Computed values

| Crystal | Symmetry | Case | Method | Remark | IP [eV] | experiment |
|---|---|---|---|---|---|---|
| CsAgTeS3 | No. 14 | (001) surface plane, 8.2 Å thick layer | r2SCAN | - | 5.21 | - |
| ordered Cd0.4Hg0.4Zn0.2S | No. 8 | (010) surface plane, 6.1 Å thick layer | optB88-vdW | - | 5.83 | - |
| WMoSSe3 | P21/m | sheet, 4 layers | HISS | - | 5.42 | - |
| scheelite-type CaMoO4 | I41/a | (101) surface, 9.5 Å film | vdW-DF2 | - | 6.65 | - |
| LaAl3O6 | No. 15 | (001) surface plane, 8.2 Å thick layer | HSE06 | - | 6.95 | - |
| AlOCl | - | neutral O vacancy in a sheet, 24-atom cell | HLE17 | - | 9.74 | - |
| Sr2Sn | - | (001) film, about 10 Å thick, with Ca for the outermost Sr | PBEsol | - | 2.90 | - |
| CsLiSeO4 | No. 216 | (110) surface plane, 8.6 Å thick layer | r²SCAN+rVV10 | - | 6.95 | - |
| LiGaO2 | I-42d | (110) surface, 6.3 Å film | PBEsol | - | 6.32 | - |
| Li2InSbSe4 | No. 119 | (100) surface plane, 8.4 Å thick layer | HSE06 | doubtful: this k-mesh is coarse for a metal | 4.88 | - |
| ordered AgTe0.5S1.5 | No. 9 | (010) surface plane, 5.7 Å thick layer | PBEsol | - | 5.11 | - |
| TlInTiF6 | No. 8 | (010) surface plane, 12.1 Å thick layer | r2SCAN | - | 6.65 | - |
| Hf2NiSi2 | P4/mbm | (100) surface, 6.1 Å film | PBEsol | - | 4.02 | - |
| ordered Ge0.5Si0.5C | No. 40 | (100) surface plane, 7.9 Å thick layer | rMS-RPBEl | - | 4.69 | - |
| ordered Hf0.5Zr0.5S2 | - | neutral Zr-site vacancy in a sheet, 24-atom simulation cell | HSE06 | - | 7.02 | - |
| ordered W0.6Mo0.4S1.2Se0.8 | No. 8 | atomically thin sheet, 2 monolayers | r²SCAN+rVV10 | - | 5.40 | - |
| Mg2CdHgTe4 | P3m1 | (11-20) surface, 6.9 Å film | HSE06 | - | 5.93 | - |
| TlHfS2F | P21/m | (010) surface, 3.6 Å film | HLE16 | - | 7.43 | - |
| RbScO2 | - | (110)-oriented film, thickness ≈ 10 Å, indices referred to the ordered cell, K substituted for the outermost Rb | r2SCAN | - | 4.66 | - |
| RbBr2Cl | No. 8 | (010) surface plane, 7.7 Å thick layer | mTASK | - | 6.24 | - |
| RaBiO2I | Cmcm | (100) surface, 12.3 Å film | HISS | - | 6.18 | - |
| Cs2MgBr4 | No. 139 | (100) surface plane, 13.4 Å thick layer | r²SCAN+SOC | - | 5.65 | - |
| monoclinic CsSnCl3 | No. 14 | (001) surface plane, 15.3 Å thick layer | PBEsol | - | 5.79 | CsSnCl3 (Pm-3m): ionisation energy = 6.44 eV (film, UPS aligned with DFT DOS) |
| BiCoO3 | No. 62 | (001) surface plane, 10.6 Å thick layer | HSE06 | - | 5.03 | - |
| PbI2 | P3m1 | sheet, 1 layer | LDA | - | 6.54 | - |
| triclinic TlSbS2 | - | (100) surface plane, 8.6 Å thick layer | HSE06 | - | 5.41 | - |
| α-cristobalite GeO2 | No. 92 | (100) surface plane, 10.0 Å thick layer | PBEsol+D3(BJ) | - | 7.96 | - |
| K2CaBr4 | No. 12 | (100) surface plane, 12.2 Å thick layer | GAM | - | 6.02 | - |
| Ba2OsH6 | No. 225 | (111) surface plane, 4.6 Å thick layer | N12-SX | - | 2.92 | - |
| scheelite-type LiBiF4 | - | (101) surface plane, 4.8 Å thick layer | PBEsol | - | 7.19 | - |
| CsBrF6 | No. 166 | (11-20) surface plane, 11.5 Å thick layer | r2SCAN | - | 8.22 | - |
| In6HgTe4 | No. 2 | (110) surface plane, 8.1 Å thick layer | MS-PBEl | - | 4.54 | - |